First-principles data

According to HSE06@PBE, an ultrathin sheet of Sn2CO2 has a VBM depth below vacuum of 7.9 eV.
At the DFT-PBEsol level, tetragonal NbBiPb2O6 (P4/mmm, no. 123) shows a density of states within about 0.2 eV of the Fermi energy of 0.193 states/eV per atom.
At the DFT (r2SCAN) level, beta-SnTe shows a polycrystalline longitudinal sound velocity of 3.556 km s⁻¹, a polycrystalline shear wave velocity of 2.068 km s⁻¹ and a Debye temperature from elastic wave velocities of 214.5 K. As measured, SnTe (Fm-3m) has a longitudinal speed of sound of 3.23 km/s (298 K), a transverse speed of sound of 1750 m/s, or 1.75 km/s (ultrasonic pulse echo) and a Debye temperature of 175 K (cubic NaCl, calorimetric, three-dimensional Debye fit, 50 K to room temperature).
According to PET-OMat-S (machine-learned potential), trigonal RuTaCN (P3m1, no. 156) has a bulk modulus of 243 GPa.
According to DFT (LDA), trigonal Nb2W (P-3m1, no. 164) (+1% biaxial strain in the (0001) plane) (remark: without LO-TO splitting) has a highest optical phonon frequency at Γ of 226 cm^-1.
According to DFT-PBE, Mg2GeSiO6 (R3) (+4.5% shear strain between [11-20] and [0001]) has a strain energy of 5.194 meV/atom and a shear stress σs of 3.846 GPa.
According to HSE06@PBE, rock-salt LiCl (Fm-3m, no. 225) (+1% biaxial strain in the (001) plane) has a calculated smallest direct gap of 7.708 eV. Experimentally, unstrained LiCl (rock salt, Fm-3m) has a band gap of 9.4 eV (mostly low-temperature values).
At the LAK level, orthorhombic InCa2Sb (Amm2, no. 38) shows an E_form of -0.7 eV/atom.
According to rVV10, orthorhombic Mo3WSe4Te4 (Imm2, no. 44) has an a-axis lattice constant of 3.474 Å, a unit-cell parameter b of 27.67 Å, a unit-cell parameter c of 6.000 Å, a density ρ of 7.473 g/cm³, an avg. NN distance rNN of 2.635 Å and a distance from tungsten to the closest atom in its first coordination shell of 2.586 Å.
According to DFT-PBEsol, cubic Fe4InNaO8 (F-43m, no. 216) (remark: not the ground state) has an average volume per atom of 11 Å^3/atom.
At the DFT-PBEsol level, ZnS (P63mc) (+0.8% biaxial strain in the (11-20) plane) shows an average volume per atom of 19 Å^3/atom. Experimentally, unstrained ZnS (16-layer polytype, P63mc) has a volume of 19.78 Å³/atom (diffraction).
At the DFT-PBE level, cubic LiNi (Pm-3m, no. 221) (remark: without LO-TO splitting) shows a highest optical phonon frequency at Γ of 431 cm^-1.